First-principles data

r²SCAN+rVV10 gives ordered TiCl1.5I1.5 (space group Pm, No. 6) (uniaxial [010] strain of +2.25%) a calculated lowest direct bandgap of 0.253 eV.
DFT-HSE06 gives wurtzite GaAs (space group P63mc, No. 186) a calculated lowest direct bandgap of 0.938 eV. As measured, GaAs (F-43m) has a band gap of 1.43 eV (bulk).
GW (G0W0@PBE) gives trigonal Te (-1.5% equibiaxial strain in (10-10)) a calculated lowest direct bandgap of 0.559 eV. When unstrained Te (P3121) is measured, the band gap is 0.33 eV (298 K).
PBE0@PBE predicts that perovskite BaSnO3 has a calculated lowest direct bandgap of 3.152 eV. Experimentally, it has a smallest direct gap of 3.1 eV (cubic perovskite, single crystal, optical transmission).
HSE06@PBE predicts that Cd2SSe (space group P3m1) (-3% biaxial strain in the (0001) plane) has a calculated lowest direct bandgap of 1.514 eV.
HSE06@PBE predicts that ordered CdS0.125Se0.125Te0.75 (space group Pmm2, No. 25) has a calculated lowest direct bandgap of 1.143 eV.
HSE06@PBE gives Cd6S2SeTe3 (space group Cm, No. 8) (-1% equibiaxial strain in (001)) a calculated lowest direct bandgap of 1.332 eV.
DFT (LDA) gives ordered In0.5Al0.5P0.5As0.5 (space group Pmm2, No. 25) (uniaxial [001] strain of +0.5%) a calculated lowest direct bandgap of 0.888 eV.